We ran revPBE on monoclinic IrNi3GeSi3 (Pm) (biaxial ε_∥ = -0.75%, (001) plane) and found that its calculated band-gap energy is 0.00 eV.
We ran HSE06@PBE on SnGeSi2O8 (Imm2) and found that its calculated band-gap energy is 4.52 eV.
When trigonal Zn3SeTe2 (P-3m1) is calculated with DFT (PBEsol), the calculated band-gap energy is 0.00 eV.
We ran r2SCAN meta-GGA on monoclinic Nb2Mo3 (C2/m) (uniaxially strained by -1% along [100]) and found that its calculated band-gap energy is 0.00 eV.
We ran HSE06@PBE on PbF2 (Fm-3m) and found that its calculated band-gap energy is 5.75 eV. Measurements on PbF2 (Fm-3m) find a band gap of 5.0 eV (CaF2 type, approximate).
When monoclinic CuMgS2 (C2/m) is calculated with DFT (PBEsol), the calculated band-gap energy is 0.00 eV.
We ran DFT (PBEsol) on orthorhombic SnSi3C2Ge2 (Amm2) (external pressure of 3 GPa) and found that its calculated band-gap energy is 0.00 eV.
When rhombohedral BiIn3O6 (R3) is calculated with HSE06@PBE, the calculated band-gap energy is 2.69 eV.
When monoclinic ScIn3O6 (Cm) is calculated with HSE06 hybrid DFT, the calculated band-gap energy is 3.38 eV.
We ran mBJ on Cs2SnF6 (P-3m1) and found that its calculated band-gap energy is 7.86 eV.
We ran rev-vdW-DF2 on Ga2NP (P-3m1) and found that its calculated band-gap energy is 0.00 eV.
When monoclinic AlSe (C2/m) is calculated with optB88-vdW, the calculated band-gap energy is 1.41 eV.
When WSSe (P-6m2) (at 1 GPa) is calculated with HSE06@PBE, the calculated band-gap energy is 1.24 eV. As measured, WSSe (P3m1) has an optical gap of 1.9 eV (film, 1 layer, 0 K, photoluminescence).
When tetragonal TiMoRh3Co3 (P-4m2) is calculated with DFT (PBE), the calculated band-gap energy is 0.00 eV.
When a sheet of ZrSe2 (uniaxial Δa/a_0 = +2.4%, with a the shortest lattice vector) is calculated with GLLB-SC, the calculated band-gap energy is 1.16 eV.
When Na2ZnS2 (P21/c) is calculated with HSE06@PBE, the calculated band-gap energy is 3.31 eV.
We ran HSE06@PBE on Ge3SO6 (P21/m) and found that its calculated band-gap energy is 4.22 eV.
We ran DFT (PBEsol) on orthorhombic NaAuCl2 (Amm2) (in the NaAgCl2 lattice) and found that its calculated band-gap energy is 0.00 eV.
We ran DFT (PBE) on InSbTe3 (Cm) (at 0.5 GPa) (remark: doubtful: the gap is so narrow that the bands may be crossed or inverted) and found that its calculated band-gap energy is 0.06 eV.
When trigonal In2GaAlN4 (P3m1) (uniaxially strained by +1.2% along [0001]) is calculated with PBE0@PBE, the calculated band-gap energy is 2.00 eV.
When HgGa (Aem2) is calculated with DFT (PBEsol), the calculated band-gap energy is 0.00 eV.
We ran r2SCAN meta-GGA on trigonal Ru2IrCo (P3m1) (biaxial ε_∥ = +2%, (0001) plane) and found that its calculated band-gap energy is 0.00 eV.
We ran DFT (PBE) on BaSrMn2O6 (P-6m2) (spins ferromagnetic) and found that its calculated band-gap energy is 0.28 eV.
When orthorhombic YScAlN3 (Amm2) is calculated with PW91, the calculated band-gap energy is 0.41 eV.
When GeBi4Te7 (P-3m1) is calculated with HSE06@PBE, the calculated band-gap energy is 0.66 eV. In experiments on GeBi4Te7 (P-3m1), the band gap is 0.21 eV (electrical resistivity).
When Li3PS4 (I-42m) is calculated with HSE06@PBE, the calculated band-gap energy is 3.90 eV.
When MgZnSi2O6 (Cm) (+1% biaxial strain in the (100) plane) is calculated with DFT (PBEsol), the calculated band-gap energy is 3.37 eV.
When K3NaCr2O8 (P-3m1) (+3% uniaxial strain along [0001]) is calculated with r2SCAN meta-GGA, the calculated band-gap energy is 3.08 eV.
We ran DFT (PBE) on Ge2SiC (P3m1) (at 12 GPa) and found that its calculated band-gap energy is 0.00 eV.
When orthorhombic SnSiS2F2 (Pmn21) is calculated with PBE+D2, the calculated band-gap energy is 1.21 eV.
When orthorhombic LaAs3O9 (C2221) is calculated with PBE0@PBE, the calculated band-gap energy is 5.72 eV.
When a sheet of Hf4S4Te3Se (in the Ti4S4Te3Se lattice) is calculated with DFT-LDA, the calculated band-gap energy is 0.00 eV.